Task: estimate the GGA-PBEsol result for LiNi6In3Sb3 (lithium nickel indium antimonide) (P-6m2).
Answer: DOS within ~0.4 eV of EF 0.498 states/eV per atom

Q: What does MACE-MPA-0+D3(BJ) (machine-learned potential) give for Sc7AlN8 (scandium aluminum nitride) (Fmm2)?
A: The ΔEf is -1.87 eV/atom.

Q: What does rev-vdW-DF2 give for the Rh-Al compound RhAl3 (Pm-3m)?
A: The C44 is 39.29 GPa, the Poisson's ratio (Voigt–Reuss–Hill average) is 0.357, the longitudinal wave speed cL in a polycrystal is 6.056 km/s, the polycrystalline shear wave velocity is 2.858 km/s and the Debye temperature ΘD from the average sound velocity is 392.7 K.

Task: estimate the r²SCAN result for Ru2CoNiSi8 (ruthenium cobalt nickel silicide) (Cm).
Answer: computed band gap 0.00 eV

Task: estimate the GGA-PBEsol result for B82 InNi2 (remark: doubtful).
Answer: DOS within ~0.2 eV of EF 0.656 states/eV per atom

Task: estimate the GGA-PBE result for AlAsB2P2 (P3m1).
Answer: ΔEf -0.17 eV/atom

Task: estimate the GGA-PBE result for a freestanding sheet of F8SiSn (remark: doubtful).
Answer: CBM depth below vacuum 6.27 eV

Q: What does r2SCAN+D3(BJ) give for BiSbSeTe2 (Cm) (biaxial ε∥ = +3%, (001) plane)?
A: The maximum first-shell bond length around tellurium is 3.225 Å and the out-of-plane strain ε⊥ for the (001) orientation is -2.107 %.

Q: What does RPBE give for Co3GePtSi3 (R3) (biaxial ε∥ = -1.2%, (0001) plane)?
A: The DOS within ~0.2 eV of EF is 0.456 states/eV per atom.

Q: What does PET-OMAD-S+D3(BJ) (machine-learned potential) give for Ga2AlAs3 (gallium aluminum arsenide) (P3m1) (biaxial ε∥ = -1.5%, (0001) plane) (remark: without LO-TO splitting)?
A: The highest optical phonon frequency at Γ is 376 cm-1.

Q: What does r²SCAN give for silver thioarsenite (R3c) (remark: doubtful: it includes the strain energy of another functional's geometry)?
A: The ΔEf is -0.16 eV/atom.
In the lab, it shows a formation enthalpy of -111 kJ/mol (by high-temperature calorimetry).

Task: estimate the revPBE result for Al3BIn2N6 (P3m1) (remark: doubtful: the gap is so narrow that the bands may be inverted).
Answer: average electron effective mass 0.18 m₀

Task: estimate the GGA-PBEsol result for MnNi3Al2 (P4/mmm).
Answer: DOS within ~0.2 eV of EF 0.540 states/eV per atom, degree of spin polarisation around EF -21.06 %, modulus of rigidity (Hill average) 61.54 GPa, Young's modulus E in the Hill approximation 164.9 GPa, C11 196.4 GPa and C12 161.9 GPa

Task: estimate the PET-OMat-S (machine-learned potential) result for Ta6AsP5 (P-62m) (+3% uniaxial strain along [0001], other dimensions held).
Answer: E_strained − E_unstrained 16.58 meV per atom and σ_uniaxial (tensile > 0) 10.79 GPa

Q: What does LDA give for silicon ditelluride (P-3m1)?
A: The total density of states (TDOS) at EF is 0.501 states/eV per atom and the Fermi velocity averaged over the Fermi surface is 5.640 10⁵ m/s.

Q: What does r²SCAN give for TaWC2 (tantalum tungsten carbide) (P4/mmm)?
A: The DOS within ~0.2 eV of EF is 0.382 states/eV per atom and the Fermi velocity averaged over the Fermi surface is 8.797 10⁵ m/s.

Task: estimate the GLLB-SC result for Li3Bi (P63/mmc) (-0.8% uniaxial strain along [0001]).
Answer: hole effective mass (harmonic mean over directions) 0.301 m₀

Q: What does r²SCAN give for ZrTi2S6 (zirconium titanium sulfide) (P-3m1) (in the ZrSn2S6 lattice)?
A: The computed band gap is 0.52 eV.

Q: What does LDA give for SnZn3O4 (tin zinc oxide) (Cm)?
A: The computed band gap is 0.77 eV.

Task: estimate the PET-MAD-S 1.6 (machine-learned potential) result for C3Si2Zr (P3m1).
Answer: V/N 12.3 A^3/atom

Q: What does GGA-PBE give for GdScTe2 (gadolinium scandium telluride) (R-3m) (uniaxial [1-100] strain of +0.8%)?
A: The computed band gap is 0.00 eV.

Task: estimate the vdW-DF-C09 result for HfVS4 (P-6m2) (spins ferromagnetic).
Answer: DOS within ~0.4 eV of EF 0.403 states/eV per atom, degree of spin polarisation around EF -16.50 % and largest atomic spin magnetic moment 0.643 μ_B

Task: estimate the WC result for Nb2AsP (Imm2) (-0.8% biaxial strain in the (001) plane) (remark: doubtful).
Answer: Fermi velocity averaged over the Fermi surface 3.233 10⁵ m/s

Q: What does r²SCAN give for CuCrWS4 (copper chromium tungsten sulfide) (P2/m) (remark: doubtful: it includes the strain energy of another functional's geometry)?
A: The ΔEf is -0.56 eV/atom.

Q: What does HSE give for Be3P2 (Ia-3)?
A: The computed minimum direct band gap is 1.483 eV.

Q: What does EAM (force field) give for L10 AuAg (P4/mmm) (remark: without LO-TO splitting)?
A: The highest optical phonon frequency at Γ is 157 cm-1.

Task: estimate the r2SCAN+D3(BJ) result for ClLiNNb (P-6m2).
Answer: ΔEf -1.08 eV/atom

Task: estimate the GGA-PBE result for MnSe (R-3m) (-2% biaxial strain in the (0001) plane).
Answer: unit-cell edge length a 3.744 Å, unit-cell edge length c 9.479 Å, density ρ 5.798 g/cm³, ⟨dNN⟩ 2.677 Å, distance from manganese to the closest atom in its first coordination shell 2.677 Å and maximum first-shell bond length around manganese 2.677 Å
When unstrained MnSe (Fm-3m) is measured, the density is 5.45 g/cm³.

Task: estimate the vdW-DF-cx result for cubic perovskite NbO3Sr (Pm-3m).
Answer: DOS within ~0.2 eV of EF 0.245 states/eV per atom

Task: estimate the optB88-vdW result for TiIrCo2 (P4/mmm) (-0.5% biaxial strain in the (110) plane).
Answer: DOS within ~0.2 eV of EF 1.084 states/eV per atom and Fermi velocity averaged over the Fermi surface 3.085 10⁵ m/s

Task: estimate the GGA-PBEsol result for the Ti-Co-Al compound TiCo2Al (P4/mmm).
Answer: unit-cell edge length a 2.931 Å, unit-cell edge length c 5.609 Å, density ρ 6.641 g/cm³, ⟨dNN⟩ 2.500 Å, distance from titanium to the closest atom in its first coordination shell 2.498 Å and maximum first-shell bond length around titanium 2.931 Å

Q: What does r²SCAN give for LiLaTi2O6 (P4/mmm)?
A: The computed minimum direct band gap is 2.801 eV.